Task: estimate the WC result for TiAg2Au (space group Fmmm, No. 69).
Answer: magnetic moment per atom 0.2 Bohr magnetons per atom

Task: estimate the r²SCAN result for Au4Zr2Se3S3 (space group Cm, No. 8) (remark: doubtful).
Answer: orientationally averaged electronic relative permittivity ε_r,∞ 9.314 and zero-frequency electronic refractive index (directional average) 3.052

Q: What does MACE-MPA-0 (machine-learned potential) give for AlSnS2 (space group I4/mcm)?
A: The cell volume per atom is 24 Å3/atom.

Task: estimate the PET-OMAD-S (machine-learned potential) result for LaRhAl5 (space group P4/mmm, No. 123).
Answer: E_form -0.5 eV/atom

Task: estimate the HSE06 result for Sn7Pb (space group P-43m).
Answer: longitudinal sound velocity v_l (polycrystalline) 3.485 km s⁻¹, isotropic aggregate V_S 1.996 km s⁻¹ and Debye temperature from elastic wave velocities 200.0 K

Task: estimate the HSE06 result for PbB2SnO6 (space group R-3).
Answer: theoretical min. direct gap 5.619 eV, directionally averaged hole effective mass (harmonic mean) 1.778 m₀, modulus of rigidity (Hill average) 50.56 GPa, Young's modulus (Voigt–Reuss–Hill average) 132.9 GPa, second-order elastic constant C11 254.2 GPa and second-order elastic constant C12 90.65 GPa

Task: estimate the LDA result for Sc4Cu3Ag (space group Im-3m, No. 229).
Answer: theoretical energy band gap 0.0 eV

Q: What does PET-OMat-S (machine-learned potential) give for RbKCa2P2 (space group P4mm, No. 99)?
A: The cell volume per atom is 33 Å3/atom.

Task: estimate the HSE12 result for Sr2ZnAl7 (space group P-4m2).
Answer: theoretical energy band gap 0.0 eV

Task: estimate the r2SCAN+D3(BJ) result for Hf2TiSe6 (space group P-3m1, No. 164) (fixed Hf2TiS6 cell).
Answer: minimum optical phonon frequency ω_min at the Γ point (imaginary modes negative) 30.48 cm⁻¹

Q: What does PET-OMat-S (machine-learned potential) give for HfVGe2 (space group Imm2, No. 44)?
A: The minimum optical phonon frequency ω_min at the Γ point (imaginary modes negative) is 83.02 cm⁻¹.

Q: What does SevenNet-0 (machine-learned potential) give for ScIr2NiB (space group P4/mmm, No. 123)?
A: The modulus of rigidity (Hill average) is 37.95 GPa, the Young's modulus (Voigt–Reuss–Hill average) is 106.5 GPa, the second-order elastic constant C11 is 338.4 GPa, the second-order elastic constant C12 is 70.44 GPa, the second-order elastic constant C13 is 125.5 GPa and the second-order elastic constant C33 is 339.6 GPa.

Q: What does GGA-PBEsol give for Cs2MoF5 (space group P4/mmm, No. 123) (remark: not the ground state)?
A: The E_form is -2.5 eV/atom.

Q: What does GGA-PBEsol give for Mg2HgZnTe4 (space group P-4m2, No. 115)?
A: The theoretical energy band gap is 1.0 eV.

Q: What does rVV10 give for LiO2Cl (space group Cmcm, No. 63) (external pressure of 1 GPa) (remark: without LO-TO splitting)?
A: The maximum zone-center phonon frequency (no LO-TO splitting) is 774 cm⁻¹.

Task: estimate the GGA-PBEsol result for Ba4MgSe5 (space group R-3m, No. 166).
Answer: static dielectric constant κ 16

Task: estimate the HSE06 result for SnPb2O4 (space group P1).
Answer: theoretical energy band gap 2.9 eV

Task: estimate the GFN1-xTB (tight binding) result for Ga2AlP2As (space group Imm2, No. 44) (under biaxial strain of +2% in the (010) plane).
Answer: cell volume per atom 23 Å3/atom

Task: estimate the LDA result for Pd3FeCu2 (space group P4/mmm, No. 123).
Answer: E_form -0.1 eV/atom

Q: What does GW (G₀W₀@r2SCAN) give for Cd4ZnTe5 (space group Imm2, No. 44)?
A: The theoretical min. direct gap is 1.661 eV.
In experiments on Cd4ZnTe5 (alloy, F-43m), the band gap is 1.57 eV (300 K, optical transmission cut-on).

Q: What does HSE06 give for BeS2 (space group Pa-3, No. 205)?
A: The theoretical energy band gap is 2.6 eV.

Q: What does r²SCAN give for Co2HfSi2 (space group I4/mmm)?
A: The unit cell dimension a is 3.698 Å, the cell length c is 9.554 Å, the ρ_calc is 8.960 g cm⁻³, the mean distance to the closest neighbouring atom is 2.347 Å, the distance from hafnium to the closest atom in its first coordination shell is 2.862 Å and the longest Hf bond length in the first coordination shell is 3.021 Å.

Task: estimate the GGA-PBEsol result for LaZr2CoIr (space group Cmcm, No. 63).
Answer: cell volume per atom 21 Å3/atom

Q: What does DD-r2SCANH give for Sr2SnI6 (space group C2/m, No. 12)?
A: The theoretical energy band gap is 3.8 eV.